Simulation summary

BiSb3Te6 (Pm), two-dimensional structure, layer number N = 1
functional: PBE0@PBE
computed Eg^dir: 1.826 eV
experiment: bulk BiSb3Te6 (alloy, R-3m): band gap 0.17 eV (FTIR absorption edge)

ZrTiNbN3 (C2/c)
functional: DFT (PBEsol)
lowest zone-centre optic mode frequency (negative when imaginary): -74.53 cm⁻¹